First-principles data

## B2 TiAu [Pm-3m]
DFT-HSE06 results
largest spin moment on one atom: 1.143 μB
experiment: TiAu (orthorhombic Pmma): ordered moment 0.15 μB (for Ti, neutron diffraction)

## ordered HfS0.5Se0.75Te0.75 [P3m1]
PET-OMat-S (machine-learned potential) results
remark: doubtful: it includes the strain energy of another functional's geometry
formation energy: -1.03 eV per atom